Calculated properties

When Zn3Hf [#225] is calculated with RPBE, the DOS within ~0.2 eV of EF is 0.293 states/eV per atom and the average Fermi velocity is 5.385 10⁵ m/s. We ran GFN1-xTB (tight binding) on Al4AsP3 [P-43m] and found that its bulk modulus B0 is 70 GPa. We ran PBEsol on fluorite-type TiH2 (remark: without LO-TO splitting) and found that its ω_max(Γ) is 1313 cm-1. When CdSrGe [#187] is calculated with PBE, the ΔHf is -0.43 eV per atom. When AuCs [#221] (+2.4% (110) biaxial strain) is calculated with SevenNet-0+D3(BJ) (machine-learned potential), the atomic volume is 39.7 Å³/atom. When unstrained AuCs (Pm-3m) is measured, the volume is 38.71 Å³/atom (diffraction). When InGaN2 [R-3m] is calculated with LDA, the atomic volume is 10.7 Å³/atom. When β-Li3Sb is calculated with PBEsol+D3, the directionally averaged hole effective mass (harmonic mean) is 0.267 m_0. When fluorite-type In2Pt is calculated with r2SCAN, the atomic volume is 21.9 Å³/atom. Experimentally, In2Pt (Fm-3m) has a volume of 21.37 Å³/atom (diffraction). We ran r2SCAN on InHf2C MAX phase and found that its DOS within ~0.2 eV of EF is 0.230 states/eV per atom. When AlB2N2P [#119] (+1.2% (001) biaxial strain) is calculated with LDA, the calculated lowest direct band-gap energy E_dir is 1.217 eV. We ran PBEsol on ordered Cd0.5Zn0.5S [#115] and found that its conduction-band effective mass is 0.14 m_0. When xenotime YPO4 [I41/amd] is calculated with PBE, the atomic volume is 12.2 Å³/atom. In experiments on it, the volume is 11.94 Å³/atom (diffraction).